Computed values

- monoclinic aluminium orthovanadate (space group P2/c), point defect Ge_Al, 1 out of 4: r²SCAN net spin moment of the cell 1 μB, largest spin moment on one atom 0.704 μB
- hexagonal Au₄CuSn₃ (space group P6̄m2), point defect Cd_Cu, 1 out of 4: optB86b-vdW (remark: doubtful: it includes the strain energy of another functional's geometry) substitution energy -0.89 eV
- (100)-oriented tetragonal LaZnRhGe₂ surface (space group I4̄m2), d_slab = 8.3 Å: r2SCAN+SOC surface energy 1.26 J/m2
- U2N3 (space group P-3m1), (10-11) surface, 8.3 Å film: LDA work function 3.31 eV
- trigonal Zr₃SSe₄Te (space group P3m1), neutral point defect V_Te, 36-atom supercell: r2SCAN+D3(BJ) density of states within about 0.4 eV of the Fermi level 0.299 states/eV per atom
- monoclinic Ca₃MgMo₄O₁₆ (space group C2): MS2 (remark: doubtful: it includes the strain energy of another functional's geometry) formation energy -2.53 eV/atom
- (110)-oriented tetragonal Mg₂PdBi surface (space group P4/mmm), d_slab = 9.3 Å: PBEsol surface energy 0.76 J/m2
- monoclinic SbSeCl (space group C2/m): rVV10 hole mass (harmonic mean over directions) 0.554 m_e
- (010)-oriented orthorhombic thallic fluoride surface (space group Pnma), d_slab = 10.6 Å: HSEsol electron affinity 7.73 eV
- LaAg2Zn (space group R-3m): PBEsol bulk modulus 70 GPa
- (100)-oriented tetragonal Cs₂MgBr₄ surface (space group I4/mmm), d_slab = 8.0 Å: LDA electron affinity 2.30 eV
- tetragonal Ca₂Pt₇CuP₃ (space group I4̄m2), neutral point defect Cuᵢ, 26-atom supercell, elemental reference states: PET-OMAD-S (machine-learned potential) formation energy 0.46 eV
- ordered ZrSe₁.₅Te₀.₅, neutral point defect Se_Te in a sheet, 36-atom supercell, elemental reference states: PBEsol formation energy -0.69 eV
- Hg2Ge2PAs3 (space group C2), S substituting for As (site 2 of 2), 16.7% S: revTPSS theoretical gap between filled and empty levels 0.000 eV
- hexagonal ScNi₆P₄ (space group P6̄m2), neutral point defect V_Ni (11-fold site), 33-atom supercell, elemental reference states: LDA (remark: doubtful: it includes the strain energy of another functional's geometry) formation energy 1.43 eV
- (101̄0)-oriented rhombohedral ordered Sc₀.₅Ga₀.₅N surface (space group R3̄m), d_slab = 5.4 Å: PBEsol surface energy 1.62 J/m2
- triclinic scandium sesquitelluride (space group P1̄), point defect Sb_Te (4-fold site), 1 out of 18: vdW-DF3-opt1 (remark: doubtful: it includes the strain energy of another functional's geometry) substitution energy 1.56 eV
- monoclinic ordered SrCuSi₀.₇₅Ge₁.₂₅ (space group Cm): r²SCAN formation energy -0.43 eV/atom
- monoclinic W₂MoSe₄Te₂ (space group Cm): rev-vdW-DF2 formation energy -0.42 eV/atom
- cubic Zn₂Se₃O (space group Pn3̄m): mBEEF formation energy 0.24 eV/atom
- Ag2B2SSe3 (space group C2), (100) surface, 13.5 Å film: HSE06 surface energy 0.41 J/m2
- Zr3Ta2C5 (space group C2/m), W substituting for Ta, 1 in 6: optB88-vdW density of states within about 0.4 eV of the Fermi level 0.281 states/eV per atom
- YIr3B2 (space group P6/mmm): PET-OMat-S (machine-learned potential) bulk modulus 246 GPa
- monoclinic ordered In₀.₃₇₅Ga₀.₁₂₅Al₀.₅P (space group Pm): HSE06 theoretical widest gap near the Fermi level 2.092 eV, theoretical gap between filled and empty levels 2.092 eV
- Y4P3Se (space group I4/mmm), Bi substituting for Y (next to 5 P and 1 Se), 1 in 16: r2SCAN+SOC density of states within about 0.4 eV of the Fermi level 0.215 states/eV per atom
- Ga4Al3Sb7 (space group R3): HSE06 theoretical widest gap near the Fermi level 1.340 eV, theoretical gap between filled and empty levels 1.340 eV
- trigonal InSnO₃ (space group P3̄1m): r²SCAN volume 17.2 Å³/atom
- tetragonal MgMoPd₆ (space group P4/mmm), neutral point defect Mo_Pd (next to 2 Mg, 2 Mo and 8 Pd), 32-atom supercell: r²SCAN mean outward shift of the defect site's first shell of neighbours -0.008 Å, largest shift of a host atom 0.118 Å
- monoclinic Pb₂ZnO₂Cl₂ (space group C2/m): r2SCAN+rVV10 lattice constant a 11.50 Å, lattice constant b 3.790 Å, lattice constant c 7.483 Å, density 6.989 g/cm³, mean distance to the nearest neighbour 2.246 Å, β of the conventional cell 121.9 °
- rhombohedral LaOH (space group R3̄m): HSE06 lattice constant a 4.027 Å, lattice constant c 20.01 Å, density 5.529 g/cm³, mean distance to the nearest neighbour 2.452 Å, shortest distance between two atoms 2.401 Å
- isoferroplatinum (FePt₃): r²SCAN volume 14.7 Å³/atom; vs expt.: volume = 14.42 Å³/atom (diffraction)
- BaCe2ZnS5 (space group I4/mcm), P substituting for S (4-fold site), 1 in 20: PBEsol+SOC (remark: doubtful: the moment doesn't fit the electron count, so bands are partly filled on this k-mesh) net spin moment of the cell 6.636 μB, largest spin moment on one atom 0.829 μB, largest orbital moment on one atom, in size 0.753 μB